Calculated properties

DFT-LDA run on rhombohedral BiAlO3 in R3c finished: energy of formation = -2.5 eV/atom
HSE run on intermetallic TiNbMo4 in P-3m1 finished: volume = 16 Å³/atom
PET-OMAD-S+D3(BJ) (machine-learned potential) run on CsYHgBr6 in P312 (remark: doubtful: it relaxed to a cell whose proportions differ from the given one's by over 8%) finished: shear modulus (Hill average) = 3.39 GPa, Young's modulus (Hill average) = 9.45 GPa, elastic constant C11 = 31.47 GPa, elastic constant C12 = 18.95 GPa, elastic constant C13 = 10.65 GPa, elastic constant C33 = 12.69 GPa
HSE run on titanium iridium rhodium antimonide Ti2IrRhSb2 in P-4m2 (remark: doubtful: it includes the strain energy of another functional's geometry) finished: energy of mixing from TiRhSb and TiIrSb in the F-43m structure = 0.122 meV/atom
HSEsol run on lutetium aluminum carbide Lu3AlC in Pm-3m, lattice parameters set to Y3AlC values finished: calculated band gap = 0.0 eV
r²SCAN run on 9R-zinc(II) sulfide finished: calculated band gap = 2.8 eV; vs experiment: ZnS (cubic, F-43m): band gap = 3.68 eV (298 K)
HSE run on intermetallic Ti2ZrAl6 in P6/mmm finished: density of states within about 0.2 eV of the Fermi level = 0.512 states/eV per atom
GGA-PBEsol run on LaAg2Ga2 in I4/mmm finished: phonon-limited resistivity at 300 K = 20 μΩ cm
r²SCAN run on SnZnTeO6 in P312 (remark: without LO-TO splitting) finished: top optical phonon = 673 cm-1
GGA-PBEsol run on NaIBr2 in R-3m finished: elastic constant C44 = -0.24 GPa
GGA-PBEsol run on scandium aluminum nitride Sc2AlN3 in P-3m1 finished: volume = 10 Å³/atom
DFT-LDA run on potassium vanadium selenide K3VSe4 in I-43m finished: energy of formation = -1.0 eV/atom
PET-OMAD-S+D3(BJ) (machine-learned potential) run on ordered Ga0.2Al0.8As in R3m finished: lowest optical phonon at the zone centre (negative if imaginary) = 44.18 cm⁻¹, mean lattice thermal conductivity at 300 K = 35.93 W/(m K), lattice thermal conductivity across the c axis at 300 K = 40.07 W/(m K), lattice thermal conductivity along the c axis at 300 K = 27.64 W/(m K), mean lattice thermal conductivity at 300 K with a single isotope of each element = 36.12 W/(m K)
HSE12 run on Zn2BC2 in I4/mmm finished: bulk modulus = 136 GPa
GGA-PBEsol run on ordered WTiGe0.5Si3.5 in P4mm finished: volume = 14 Å³/atom
r²SCAN run on ordered Mg0.75Hg0.25O in C2/m (remark: without LO-TO splitting) finished: top optical phonon = 561 cm-1
PET-MAD-S 1.6 (machine-learned potential) run on VKBrCl5 in Imm2 finished: bulk modulus = 11 GPa
r²SCAN run on MoHfSi2C4 in P3m1 (remark: without LO-TO splitting) finished: top optical phonon = 891 cm-1
GGA-PBEsol run on intermetallic Mn2W in C2/m finished: volume = 13 Å³/atom
PBEsol+D3(BJ) run on AlAsSnSe in P3m1 (remark: doubtful: it relaxed to a cell whose proportions differ from the given one's by over 8%; without LO-TO splitting) finished: top optical phonon = 363 cm-1
HSE run on hafnium tantalum nitride HfTa2N in P4/nmm finished: energy of formation = -0.9 eV/atom
r²SCAN run on Hf2VMoGa2 in P-4m2 finished: volume = 17 Å³/atom
GLLB-SC run on ordered Ge0.5Si0.5O2 in Cmmm, P = 9 GPa finished: calculated band gap = 6.0 eV
RPA@r2SCAN run on intermetallic ZrNi5 in Cmmm finished: energy of formation = -0.2 eV/atom; vs experiment: ZrNi5 (F-43m): formation enthalpy = -210 kJ/mol
GAM run on HfVAl2 in P4/mmm (remark: without LO-TO splitting) finished: top optical phonon = 354 cm-1
HSE run on yttrium indium aluminum nitride YIn2AlN4 in Pm finished: lowest optical phonon at the zone centre (negative if imaginary) = 93.56 cm⁻¹
HSE run on Zn5S2Se2Te in R3m finished: calculated smallest direct gap = 1.239 eV, hole mass (harmonic mean over directions) = 0.325 m_e
SCAN+rVV10 run on intermetallic NbRh in P4/mmm finished: volume = 15 Å³/atom; vs experiment: volume = 15.38 Å³/atom (diffraction)
GGA-PBEsol run on lanthanum yttrium scandium oxide La2YScO6 in P1 finished: mean electronic relative permittivity = 4.400, long-wavelength refractive index (mean over directions) = 2.098
GGA-PBEsol run on SnPb2MgTe2S2 in P2/m finished: energy of formation = -0.5 eV/atom
HSE run on Be2Si2PBi3 in C2 finished: energy of formation = 0.1 eV/atom
r²SCAN run on lithium iridium selenide LiIrSe2 in R-3m, (11-20) biaxial strain, ε = -1.5% (remark: doubtful) finished: static permittivity = 32